orthorhombic MoCr2C (molybdenum chromium carbide) (Cmcm)
functional: PBEsol
formation energy: -0.12 eV/atom

trigonal Nb2Mo2CN3 (P3m1), under an applied pressure of 4.5 GPa
functional: PBEsol
volume: 10.2 Å³/atom

tetragonal TlAu2PO4 (I-42m)
functional: SevenNet-0 (machine-learned potential)
remark: without LO-TO splitting
highest zone-center phonon: 809 cm-1

monoclinic C6H9TlF3NO (P21/c)
functional: rVV10
electron effective mass: 3.31 m_e

monoclinic Sn2Pt2S3Se5 (Pm)
functional: r2SCAN+rVV10
density: 6.801 g/cm³
mean distance to the nearest neighbour: 2.545 Å
lattice constant a: 6.418 Å
lattice constant b: 3.708 Å
β of the conventional cell: 90.01 °
mean distance from the Sn site to its 6 nearest neighbours: 2.659 Å

tetragonal K5AgO2Po (P4/mmm)
functional: AK13
mean electronic relative permittivity: 2.877
long-wavelength refractive index (mean over directions): 1.696

monoclinic platinum silicide (C2/m)
functional: HSE06
calculated band gap: 0.00 eV
lab value: PtSi (B31, Pnma): band gap 0 eV (a metal, no gap)

tetragonal digallium pentatelluride (I4/m), [001]–[100] shear strain: +2.25%
functional: RS-DDH
calculated band gap: 1.43 eV
lab value: Ga2Te5 (I4/m): smallest direct gap 1.36 eV (film, optical absorption corrected for scattering)

monoclinic ZrTiN2 (zirconium titanium nitride) (C2/m)
functional: WC
density of states within about 0.2 eV of the Fermi level: 0.408 states/eV per atom

tetragonal intermetallic Ta5Mo3 (P4/mmm)
functional: WC
density of states within about 0.2 eV of the Fermi level: 0.904 states/eV per atom

trigonal MgCd4Zn3S8 (magnesium cadmium zinc sulfide) (P3m1), +1.6% [0001] uniaxial strain
functional: MACE-MPA-0 (machine-learned potential)
volume: 23.7 Å³/atom

Mo4SnSTe9 (Cm)
functional: GAM
calculated band gap: 0.00 eV